First-principles data

| compound | space group | system | theory | remark | result | measured |
|---|---|---|---|---|---|---|
| (100) Ag2Se surface | Pnma | t_film = 10.5 Å | LDA | doubtful: the cells may differ in a second way, such as a distortion that only some of them made, so their differences needn't come from the stated change | electron affinity 5.1 eV | - |
| (100) Tl3SeF surface | P21/m | t_film = 15.2 Å | LDA | - | ionization energy 4.0 eV | - |
| Pd25Ge9 | P-3 | - | r²SCAN | - | density of states within about 0.4 eV of the Fermi level 0.411 states/eV per atom | - |
| HfZr3STe7 | P3m1 | Ti substituting for Hf, 1 in 4 | rVV10 | - | density of states within about 0.4 eV of the Fermi level 0.348 states/eV per atom | - |
| (10-10) In3SbTe2 surface | P-3m1 | t_film = 11.2 Å | r²SCAN | - | surface energy 0.4 J/m2 | - |
| TiSi2 | P3212 | Zr substituting for Ti, 1 in 9 | r2SCAN+SOC | doubtful: it includes the strain energy of another functional's geometry | substitution energy 0.4 eV | - |
| Sc2Si3 | Fdd2 | Lu-on-Sc substitution, 1 out of 12 | r²SCAN | - | lattice constant a 9.049 Å; lattice constant b 13.76 Å; lattice constant c 5.342 Å; mean distance from the doped site to its 9 nearest neighbours 2.892 Å; change in volume per atom 0.713 % | - |
| NiSi | Pmmn | - | LDA | doubtful: it includes the strain energy of another functional's geometry | formation energy -0.6 eV/atom | NiSi (Pnma): formation enthalpy -86.3 kJ/mol |
| Li2PtH6 | Fm-3m | - | r²SCAN | - | computed widest gap near the Fermi level 3.333 eV; computed gap between filled and empty levels 3.333 eV | - |
| Fe3Ni3Pd2 | Cmmm | - | GGA-PBEsol | - | density 9.707 g/cm³; mean distance to the nearest neighbour 2.547 Å; lattice constant a 7.199 Å; lattice constant b 7.317 Å; lattice constant c 3.615 Å; mean distance from Pd to its 12 nearest neighbours 2.563 Å | - |
| α-RhBi2 | - | - | r²SCAN | - | density of states within about 0.4 eV of the Fermi level 0.311 states/eV per atom | - |
| Ta2MoN3 | P-6m2 | (11-20) surface, 4.4 Å film | r2SCAN+rVV10 | doubtful: it includes the strain energy of another functional's geometry | surface energy 3.2 J/m2 | - |